| Crystal | Space group | System | expt. | Method | Cell volume per atom [Å³/atom] |
|---|---|---|---|---|---|
| Nb₅WC₃N₃ | P3m1 | (101̄0) plane strained biaxially by -0.75% | - | GGA-PBEsol | 10.7 |
| Y4Hf3 | I4/mmm | - | - | DFT-LDA | 25.0 |
| Li5HF4 | R-3m | - | - | PET-MAD-S 1.6+D3(BJ) (machine-learned potential) | 7.8 |
| alpha-CTa₂ | - | at 2.5 GPa | CTa2 (P-3m1) at ambient pressure: volume 13.77 Å³/atom (293 K, diffraction) | PET-OMat-S (machine-learned potential) | 13.8 |
| PtPd3Ni4 | Cm | spins ferromagnetic | - | GGA-PBEsol | 12.7 |
| VNi₇ | P6̄m2 | - | - | GGA-PBEsol | 10.6 |
| IrPt₂PdSi₄ | Pm | (010) plane strained biaxially by +1% | - | DFT-LDA | 14.5 |
| ScPt₅As | P4/mmm | - | - | r2SCAN+rVV10 | 16.0 |
| changchengite (IrBiS) | - | - | - | HSE | 19.3 |
| L10 CoPt | P4/mmm | (001) plane strained biaxially by +3% | unstrained CoPt (P4/mmm): volume 13.34 Å³/atom (diffraction) | DFT-LDA | 12.9 |
| Al | R3̄m | at 5 GPa | Al (Fm-3m) at ambient pressure: volume 16.60 Å³/atom (diffraction) | SevenNet-0 (machine-learned potential) | 15.6 |
| CsAlAsH | P3m1 | - | - | TM | 24.1 |
| MgGaInSe₂STe | P1 | - | - | GGA-PBEsol | 27.1 |
| CrPd2 | P21/m | -2.4% biaxial strain in the (001) plane | - | GGA-PBEsol | 13.8 |
| PbTiGe₂O₇ | C2 | - | - | HSE | 13.0 |
| Cd₂YPt | Cmcm | - | - | PET-OMat-S (machine-learned potential) | 22.3 |
| Ta4Rh5P5 | I-4 | at 4 GPa | - | r²SCAN | 17.0 |
| In₃GaAs₂Sb₂ | P3m1 | - | - | GGA-PBEsol | 30.0 |
| NiAs-type NbS | - | uniaxially strained by -2.25% along [112̄0] | unstrained NbS (P63/mmc): volume 15.42 Å³/atom (diffraction) | MACE-MPA-0 (machine-learned potential) | 15.6 |
| TlPtBiO₆ | P312 | - | - | TM | 13.3 |
| Ir8CuAg | P4/m | - | - | GGA-PBEsol | 14.0 |
| Nb₄W₂Si₃Ge | Immm | - | - | PET-MAD-S 1.6 (machine-learned potential) | 15.4 |
| Y₂RuZnC | P4/mmm | (100) plane strained biaxially by -2% | - | HSE | 18.2 |
| Mg4SnSiO8 | P3m1 | -2% uniaxial strain along [1-100] | - | r²SCAN | 11.1 |